First-principles data

Task: estimate the DFT-r2SCAN result for the (001) surface plane of rock-salt AgCl (d_slab = 13.6 Å).
Answer: electron affinity 3.99 eV
As measured, AgCl (Fm-3m) has an electron affinity of 3 eV.

Task: estimate the r²SCAN+rVV10 result for the (11-20) surface plane of As5 Ga2 In3 [R3m] (d_slab = 8.4 Å).
Answer: electron affinity 3.91 eV

Task: estimate the DFT-HSE06 result for a two-dimensional crystal of Bi1 Sb1 Te3.
Answer: electron affinity 4.19 eV

Q: What does DFT-PBE give for the (11-20) surface plane of Al5 As2 P3 [R3m] (d_slab = 7.9 Å)?
A: The electron affinity is 4.29 eV.

Q: What does DFT-PBEsol give for the (010) surface plane of Mg1 O2 Zn1 [Pmc2_1] (d_slab = 16.8 Å)?
A: The electron affinity is 3.52 eV.

Task: estimate the DFT-PBEsol result for the (110) surface plane of rock-salt ScN (d_slab = 9.5 Å).
Answer: electron affinity 3.05 eV

Task: estimate the DFT (LDA) result for the (11-20) surface of ferroelectric LiNbO3 [R3c] (7.8 Å film).
Answer: electron affinity 4.42 eV
When LiNbO3 (R3c) is measured, the electron affinity is 1.5 eV.

Q: What does DFT-PBE give for the (110) surface plane of zinc-blende SiGe (H-terminated 4.0 Å slab)?
A: The electron affinity is 2.89 eV.

Q: What does HSE03 give for the (010) surface plane of Ge1 N4 Si2 [P2_1/m] (d_slab = 4.4 Å)?
A: The electron affinity is 4.93 eV.

Q: What does BLYP give for the (11-20) surface plane of As2 Ga1 In1 [P3m1] (d_slab = 10.3 Å)?
A: The electron affinity is 3.71 eV.

Q: What does DFT-PBE give for the (11-20) surface plane of Cd1 Te2 Zn1 [P3m1] (d_slab = 4.4 Å)?
A: The electron affinity is 3.04 eV.

Task: estimate the DFT-HSE06 result for a two-dimensional crystal of Ge2 S1 Se3 Sn2 [Pm] (2-layer stack) (remark: doubtful: the step to a band edge, which was taken from another method's bands, may not hold here).
Answer: electron affinity 3.09 eV

Q: What does DFT (LDA) give for a two-dimensional crystal of alpha-MoTe2 (1 layer thick)?
A: The electron affinity is 3.98 eV.
In experiments on MoTe2 (P63/mmc), the electron affinity is 4.14 eV (film, 5.6 nm, UPS valence edge combined with the Tauc gap).

Q: What does DFT-PBE give for the (110) surface plane of beta-SiC (H-terminated 9.2 Å slab)?
A: The electron affinity is 3.10 eV.

Q: What does r²SCAN+D3(BJ) give for the (110) surface plane of gamma-CuI (d_slab = 10.6 Å)?
A: The electron affinity is 2.76 eV.
Measurements on CuI (F-43m) find an electron affinity of 3 eV.

Q: What does DFT (LDA) give for a two-dimensional crystal of Bi1 Mn1 Sb1 Te4 [R3m] (2-layer stack) (remark: doubtful)?
A: The electron affinity is 4.26 eV.

Q: What does DFT (LDA) give for the (10-10) surface plane of In1 O3 Sc1 [P6_3/mmc] (d_slab = 12.0 Å)?
A: The electron affinity is 4.55 eV.

Task: estimate the PBE+D4 result for a (001)-oriented slab of O2 Si1 (approx. thickness 9 Å, Se instead of the outermost O).
Answer: electron affinity 4.06 eV

Q: What does DFT-PBEsol give for the (100) surface of rutile SnO2 [P42/mnm] (11.9 Å film)?
A: The electron affinity is 6.58 eV.
In experiments on SnO2 (P42/mnm), the electron affinity is 4.3 eV.

Task: estimate the DFT (LDA) result for a two-dimensional crystal of As3 Bi2 Br3 In2 (remark: doubtful).
Answer: electron affinity 5.38 eV

Task: estimate the PBE+D3(BJ) result for the (100) surface plane of Al2 As1 Ga1 Sb2 [Imm2] (d_slab = 6.4 Å).
Answer: electron affinity 4.87 eV

Task: estimate the DFT-HSE06 result for the (001) surface of TlI [Fm-3m] (14.2 Å film).
Answer: electron affinity 2.63 eV
Experiment gives TlI (Cmcm) an electron affinity of 3 eV.

Q: What does PBE+D3 give for the (010) surface plane of Au2 S3 [Fdd2] (d_slab = 3.6 Å)?
A: The electron affinity is 5.78 eV.

Task: estimate the HSE06@PBE result for a substitutional antimony impurity (Sb_{P}) in a sheet of P (3.12% Sb substitution) (remark: doubtful).
Answer: electron affinity 4.05 eV